- wurtzite InAs (P6<sub>3</sub>mc): PBEsol mean atomic volume 28.7 A^3/atom [observed: InAs (F-43m): volume 27.79 Å³/atom (diffraction)]
- diaspore-type HScO<sub>2</sub>: SevenNet-0 (machine-learned potential) mean atomic volume 10.1 A^3/atom
- Pb<sub>4</sub>SSe<sub>2</sub>Te (Pmmm): LDA mean atomic volume 27.6 A^3/atom
- hcp Ti, at 8 GPa: MEAM (force field) mean atomic volume 16.5 A^3/atom [observed: Ti (P63/mmc) at ambient pressure: volume 17.66 Å³/atom (diffraction)]
- Cd<sub>2</sub>PbS<sub>3</sub> (Cmmm): WC mean atomic volume 24.6 A^3/atom
- ordered Sn<sub>0.5</sub>Ge<sub>0.5</sub>Te (P4/nmm): rev-vdW-DF2 mean atomic volume 29.8 A^3/atom
- ordered Sc<sub>0.75</sub>In<sub>0.25</sub>N (C2/m), -0.75% uniaxial strain along [001]: PBE mean atomic volume 11.8 A^3/atom
- YSc3InN5 (Cm), +1% biaxial strain in the (010) plane: PBEsol mean atomic volume 12.3 A^3/atom
- Ti3Nb2N5 (R-3m): PET-OMat-S (machine-learned potential) mean atomic volume 10.2 A^3/atom
- Na<sub>2</sub>FCl (R-3m): PBEsol mean atomic volume 16.9 A^3/atom
- HfSnN<sub>2</sub> (Ima2): PBEsol mean atomic volume 16.6 A^3/atom
- Sn<sub>2</sub>NaAs<sub>2</sub> (R-3m), -1.2% uniaxial strain along [1-100]: PBEsol mean atomic volume 25.3 A^3/atom [observed: unstrained Sn2NaAs2 (R-3m): volume 25.55 Å³/atom (diffraction)]
- Al<sub>11</sub>RhTa<sub>4</sub> (C222): MACE-MPA-0 (machine-learned potential) mean atomic volume 15.4 A^3/atom
- ordered MgS<sub>0.5</sub>Se<sub>0.5</sub> (P4/mmm): r2SCAN mean atomic volume 19.0 A^3/atom
- Cd4S2SeTe (Pmmm): PBEsol mean atomic volume 22.4 A^3/atom
- ScYO<sub>3</sub> (R-3c), at 4.5 GPa: PBEsol mean atomic volume 11.9 A^3/atom
- Hf<sub>2</sub>GeSiO<sub>8</sub> (I-4): WC mean atomic volume 10.0 A^3/atom
- Pb<sub>6</sub>S<sub>3</sub>SeTe<sub>2</sub> (C2/m), +0.8% uniaxial strain along [100]: PET-OMAD-S (machine-learned potential) mean atomic volume 28.7 A^3/atom
- Sn<sub>3</sub>GeSi<sub>2</sub>N<sub>8</sub> (Pm), -1.2% biaxial strain in the (001) plane: PBEsol mean atomic volume 13.2 A^3/atom
- AsSbI6 (R3): PET-MAD-S 1.6+D3(BJ) (machine-learned potential) mean atomic volume 38.8 A^3/atom
- CaFe2O4-type Co<sub>2</sub>CaO<sub>4</sub>, +0.5% uniaxial strain along [100]: PBEsol mean atomic volume 9.2 A^3/atom
- cubic ZrN: r2SCAN mean atomic volume 12.1 A^3/atom [observed: volume 11.99 Å³/atom (diffraction)]
- MnCr<sub>2</sub>K<sub>2</sub>O<sub>7</sub> (P2<sub>1</sub>): PBE+U mean atomic volume 17.6 A^3/atom
- ordered Ge<sub>0.5</sub>Si<sub>0.5</sub>O<sub>2</sub> (Cc), -1% biaxial strain in the (100) plane: revTPSS mean atomic volume 15.4 A^3/atom